Simulation summary

diamond (carbon) by DFT-PBE → calculated VBM–CBM gap 4.49 eV [experimental value: band gap = 5.47 eV (diamond)]
TaMoS4 (P-6m2) by r2SCAN+D3(BJ)-ATM → calculated VBM–CBM gap 0.00 eV
AlB4Co4In (Cmmm) by WC → calculated VBM–CBM gap 0.00 eV
strontium titanium trioxide (SrTiO3) (R3m) by WC (remark: doubtful) → hole effective mass (harmonic mean over directions) 1.132 mₑ